Simulation summary

titanium dioxide-II, (001) biaxial strain, ε = -0.5% | PBEsol | average volume per atom 10 Å^3/atom; vs lab value: unstrained TiO2 (P42/mnm): volume = 10.41 Å³/atom (diffraction)
BaPtAs$_{2}$O$_{8}$ (#12) | PBEsol (remark: without LO-TO splitting) | highest-frequency Γ mode without LO–TO splitting 884 cm⁻¹
Y2Ga3Al3 (Pmmm) | HSE06 | computed band gap 0.0 eV
SrIrCuZn (#160), under uniaxial strain of -1.5% in the [1$\bar{1}$00] direction, other dimensions fixed | mBEEF | density of states N(E) averaged over approximately E$_{F}$ ± 0.2 eV 0.418 states/eV per atom | mean Fermi velocity ⟨v$_{F}$⟩ 4.989 10⁵ m/s
MoMnIrNi (#47) | r2SCAN-L (remark: doubtful) | density of states N(E) averaged over approximately E$_{F}$ ± 0.2 eV 0.548 states/eV per atom | mean Fermi velocity ⟨v$_{F}$⟩ 3.857 10⁵ m/s | near-E$_{F}$ spin polarization -21.98 % | maximum atom-resolved spin moment 2.648 μB
CaZrV$_{2}$O$_{8}$ (#119) | r2SCAN | average volume per atom 13 Å^3/atom
CsNaMoCl$_{6}$ (#149) | r2SCAN (remark: without LO-TO splitting) | highest-frequency Γ mode without LO–TO splitting 325 cm⁻¹
CuIn (#194) | TM | density of states N(E) averaged over approximately E$_{F}$ ± 0.2 eV 0.448 states/eV per atom | mean Fermi velocity ⟨v$_{F}$⟩ 10.02 10⁵ m/s
In$_{2}$Al$_{5}$As$_{4}$Bi$_{3}$ (#160) | HSE06 | average volume per atom 28 Å^3/atom
ordered In$_{0.8}$Ga$_{0.2}$As$_{0.2}$P$_{0.8}$ (#44) | r2SCAN | electron band mass 0.07 mₑ
Li$_{2}$CdGeSe$_{2}$Te$_{2}$ (#42), +2% (010) biaxial strain, out-of-plane dimension fixed | r2SCAN | computed minimum direct band gap 0.865 eV
TaNbVW (#216) | HSE06 | computed band gap 0.0 eV
Co$_{4}$HfGa$_{3}$ (#229) | PBEsol | average volume per atom 12 Å^3/atom
Mg$_{2}$ScAg (#123) | HSE06 (remark: doubtful: it includes the strain energy of another functional's geometry) | ΔH$_{mix}$ relative to MgSc (Pm$\bar{3}$m) and MgAg (Pm$\bar{3}$m) 37.98 meV atom⁻¹
Li$_{3}$RhO$_{4}$ (#65), (010) biaxial strain, ε = +1% | HSE06 | average volume per atom 9 Å^3/atom
ZnInAlSeS$_{3}$ (#1) | HSE06 | ΔH$_{f}$ -0.9 eV/atom